Calculated properties

(1 1 0)-oriented TaW2Mo surface [Fm-3m, #225], 9.0 Å slab by AM05 → work function 4.35 eV
CrPS4 [C2/m, #12], P-site Ge, 1/6 substitution by r2SCAN+rVV10 → calculated widest gap near the Fermi level 1.046 eV, calculated gap between filled and empty levels 0.186 eV [measured: undoped CrPS4 (C2/m): optical gap 1.4 eV (optical absorption edge)]
(1 0 0)-oriented NaAg2Cl3 surface [I4/mmm, #139], 7.8 Å slab by HISS → electron affinity 3.03 eV
BaAgIn6 [P4/mmm, #123], neutral missing Ba atom, 32 atoms per supercell, pure elements as reference by r²SCAN (remark: doubtful) → defect formation energy 3.18 eV